Simulation summary

| Formula | Space group | System | Method | Volume [Å³ per atom] | lab value |
|---|---|---|---|---|---|
| α-tin | Fd-3m | at 1 gigapascals | r²SCAN+rVV10 | 34 | Sn (Fd-3m) at ambient pressure: volume 34.19 Å³/atom (diffraction) |
| CoNiAl2 | P4/mmm | - | DFT-PBEsol | 12 | - |
| CsAu3Te2 | P-3m1 | - | WC | 33 | - |
| rhombohedral KNbO3 | R3m | - | RPBE | 14 | KNbO3 (P4mm): volume 12.98 Å³/atom (diffraction) |